DFT results

formula & space group & case & method & calculated energy band gap [eV] & lab value \\
\hline
AgPd2Zn & Fm-3m & - & DFT-HSE06 & 0.00 & - \\
Ba₂Bi₂O₅ & P2₁/c & 4.5 GPa & SCAN & 1.98 & - \\
Zn₃InAlSe₆ & R3 & - & DFT (LDA) & 1.21 & - \\
InAl3PBi3 & Pmm2 & on the lattice of InGa3PBi3 & DFT-HSE06 & 0.00 & - \\
Ce₂Co₂TiGeH₂ & P4mm & - & DFT-PBEsol & 0.00 & - \\
Sn₂Si₄GeC & Pm & applied [001]–[010] shear of +1.12% & DFT-r2SCAN & 0.00 & - \\
Sr2MgH6 & P-3m1 & -1% uniaxial strain along [11-20] & TASK & 4.59 & - \\
BiS₂ & C2/m & uniaxially strained by +1.6% along [001] & HSE06+D3(BJ) & 1.76 & BiS2 (monoclinic high-pressure phase, C2/m): band gap = 1.1 eV (powder, UV-Vis-NIR spectroscopy) \\
Pd₂Cu₇Sn₃ & P3m1 & - & TM & 0.00 & - \\
CaLaScCu₆ & P6/mmm & with the lattice vectors of CaLaGdCu₆ & DFT-HSE06 & 0.00 & - \\
TiBr₂Cl & Amm2 & +1% (100) biaxial strain & HSE06+D3 & 1.71 & - \\
Y₃LuS₄Te₂ & P1 & ordered C2 structure & DFT-PBEsol & 1.60 & - \\